Simulation summary

monoclinic PbCaSr₂Te₄ (P2/m, no. 10) by PBEsol (remark: doubtful) => electron band mass 0.38 mₑ
trigonal Ga₂V₃HfC₂ (P3m1, no. 156) by HSE06 => enthalpy of formation -0.62 eV/atom
C15 V₂Ta, uniaxially strained by -3% along [110], zero transverse strain by LDA => near-Fermi-level density of states (DOS, window half-width ≈ 0.2 eV) 1.394 states/eV per atom
monoclinic Au₄Ca₂Ba₂As₃P (Cm, no. 8), at 3 GPa by r2SCAN => cell volume per atom 23.3 Å3/atom
B2 RhGa (Pm-3m) by HSE06 => enthalpy of formation -0.93 eV/atom; vs measured: formation enthalpy -0.7587 eV/atom (powder, high-temperature direct synthesis calorimetry)
tetragonal Pd₃Pt₄Si (I4/mmm, no. 139) by HSEsol => near-Fermi-level density of states (DOS, window half-width ≈ 0.2 eV) 0.711 states/eV per atom
Au2AgZn (P4mm) by AM05 => cell volume per atom 16.0 Å3/atom
hexagonal InZnTi₄O₂ (P-6m2, no. 187) by HSE06 => elastic stiffness c33 262.6 GPa, elastic stiffness c44 87.57 GPa, Poisson's ratio (Voigt–Reuss–Hill average) 0.271, isotropic aggregate VP 6.526 km/s, shear sound speed (polycrystalline) 3.661 km/s, Debye temperature from elastic wave velocities 509.8 K
alpha-ZrSi (Pnma) by TM => near-Fermi-level density of states (DOS, window half-width ≈ 0.4 eV) 0.319 states/eV per atom
Rb2K2BeAsP (R3m) by PBEsol (remark: doubtful) => mean high-frequency relative permittivity 4.610, long-wavelength index of refraction (isotropic average) 2.147
orthorhombic ScBa₂O₃ (Immm, no. 71), -0.75% uniaxial deformation along [001] by HSE06 => computed VBM–CBM gap 0.00 eV
gold, uniaxially strained by +3% along [001], zero transverse strain by PBEsol => near-Fermi-level density of states (DOS, window half-width ≈ 0.2 eV) 0.291 states/eV per atom, mean magnitude of the group velocity on the Fermi surface 13.24 10⁵ m/s, free-carrier plasma energy averaged over all directions 8.797 eV, ab-plane unscreened plasma frequency 8.798 eV, intraband plasma energy for polarisation parallel to the c axis 8.795 eV, directionally averaged resistivity–mean free path product 8.524 10⁻¹⁶ Ω m²; vs measured: unstrained Au (Fm-3m): plasma energy 9.03 eV, plasma energy 9 eV, plasma energy 9 eV (Drude, interband term separate)
tetragonal In₂ScYN₄ (P4mm, no. 99), -3% uniaxial deformation along [001] by PBEsol on HSE06 bands with spin–orbit coupling => μh (300 K, directional average) 50.88 cm² V⁻¹ s⁻¹, average hole mobility perpendicular to the stress at 300 K 35.44 cm² V⁻¹ s⁻¹
trigonal Ti₂TaSiC₄ (P3m1, no. 156) by PBEsol => lowest zone-center optical phonon frequency (negative if imaginary) 74.86 cm-1
Ca5STe4 (I-4m2) by r2SCAN => cell volume per atom 38.6 Å3/atom
tetragonal B₄P₂AsSb (P-4m2, no. 115), -4.5% uniaxial deformation along [001] by PBEsol => energy difference ΔE with respect to the unstrained lattice 21.17 meV per atom, uniaxial stress (tension positive) -10.78 GPa